DFT results

Formula  Symmetry  Case  Method  Result  expt.
BaIn<sub>2</sub>Te<sub>4</sub>  Cccm  (0 1 1) facet  HSE06, as a correction to r2SCAN+rVV10  ionisation energy by HSE06 5.79 eV; electron affinity by HSE06 at the most stable face 4.24 eV  -
BaC<sub>2</sub>MgO<sub>6</sub>  R-3c  -  r2SCAN  bulk modulus 76 GPa  bulk modulus 66.2 GPa (single crystal, single-crystal X-ray diffraction in a diamond-anvil cell)